Q: What does DFT (r2SCAN) give for Y2Fe3Al in R-3m?
A: The mean atomic volume is 17.5 Å³/atom.

Measurements on Ba3Zn3(TeO6)(PO4)2 (P321) find a volume of 14.28 Å³/atom (293 K, diffraction).
Q: What does hybrid DFT (HSE06) give for Ba3Zn3(TeO6)(PO4)2 in P321?
A: The mean atomic volume is 14.5 Å³/atom.

Q: What does r2SCAN+rVV10 give for Sn4S5 in I4/m?
A: The mean atomic volume is 24.0 Å³/atom.

Task: estimate the DFT (r2SCAN) result for Mo$_{3}$W$_{5}$ in P4/mmm.
Answer: mean atomic volume 15.8 Å³/atom

Q: What does DFT (r2SCAN) give for AlZn$_{2}$Nb in P4/mmm?
A: The mean atomic volume is 15.0 Å³/atom.

Task: estimate the DFT (r2SCAN) result for Ni$_{2}$CoTi in Amm2.
Answer: mean atomic volume 11.4 Å³/atom

Task: estimate the DFT (r2SCAN) result for AlTiIr$_{2}$ in I4/mmm.
Answer: mean atomic volume 14.2 Å³/atom

Task: estimate the DFT (r2SCAN) result for GaPdV$_{6}$ in Pm$\bar{3}$.
Answer: mean atomic volume 13.8 Å³/atom

Q: What does DFT (r2SCAN) give for ScTiN in Pmc21?
A: The mean atomic volume is 14.1 Å³/atom.

Q: What does r2SCAN+rVV10 give for ZnSb2 in I4122?
A: The mean atomic volume is 27.3 Å³/atom.

In the lab, Th2Se5 (Pbcn) shows a volume of 24.07 Å³/atom (diffraction).
Q: What does r2SCANh give for Th$_{2}$Se$_{5}$ in Pbcn?
A: The mean atomic volume is 24.6 Å³/atom.

Q: What does r2SCAN+rVV10 give for Zn$_{3}$Ir$_{2}$La$_{3}$ in Cmcm?
A: The mean atomic volume is 22.3 Å³/atom.